| Crystal | Symmetry | System | experiment | Functional | V/N [Å³/atom] |
|---|---|---|---|---|---|
| H2CoO2 | P-3m1 | -0.5% biaxial strain in the (0001) plane | - | rev-vdW-DF2 | 8 |
| PbPd2O3 | Cmmm | - | - | MACE-MPA-0 (machine-learned potential) | 15 |
| CoPdSi2 | P2_1, #4 | uniaxial strain ε = -2.4% along [100] | - | r2SCAN | 12 |
| Hf2SSe3 | P3m1, #156 | - | - | LDA | 23 |
| cryolite-type F6LuNa3 | - | - | - | PBE | 15 |
| CdMgO3Zn | Cm, #8 | (001) biaxial strain, ε = +1.5% | - | SevenNet-l3i5 (machine-learned potential) | 14 |
| HgY | Pm-3m, #221 | - | volume = 24.96 Å³/atom (diffraction) | r2SCAN | 25 |
| FeOCl-type BrNTi | - | uniaxial strain ε = -4.5% along [001] | unstrained BrNTi (Pmmn): volume = 18.26 Å³/atom (diffraction) | PBE+D3(BJ) | 17 |